{"formula": "rhombohedral Al4Ga3P6Sb", "sg": "R3m", "xc": "r2SCAN+rVV10", "mean atomic volume [Å³/atom]": 21.4}
{"formula": "tetragonal Ag3Mg2Ca", "sg": "P4/mmm", "xc": "rMS-RPBEl", "mean atomic volume [Å³/atom]": 20.9}
{"formula": "triclinic AgSO4 (silver(II) sulphate)", "sg": "P-1", "case": "+3% isotropic strain within the (010) plane", "xc": "WC", "mean atomic volume [Å³/atom]": 13.9}
{"formula": "rhombohedral NbHfC2", "sg": "R-3m", "xc": "DFT (r2SCAN)", "mean atomic volume [Å³/atom]": 11.8}
{"formula": "tetragonal Rh4Cr", "sg": "I4/mmm", "xc": "LAK", "mean atomic volume [Å³/atom]": 14.0}
{"formula": "tetragonal Ni2P (dinickel phosphide)", "sg": "I4/mcm", "case": "under an applied pressure of 8 GPa", "xc": "hybrid DFT (HSE06)", "mean atomic volume [Å³/atom]": 10.6, "experimental value": "Ni2P (P-62m) at ambient pressure: volume 11.17 Å³/atom (diffraction)"}
{"formula": "tetragonal CaSiO2S", "sg": "P4mm", "xc": "SevenNet-l3i5 (machine-learned potential)", "mean atomic volume [Å³/atom]": 13.5}
{"formula": "tetragonal ThCs2Br5I", "sg": "I4mm", "case": "uniaxially strained by +1.6% along [100]", "xc": "PET-MAD-S 1.6 (machine-learned potential)", "mean atomic volume [Å³/atom]": 41.6}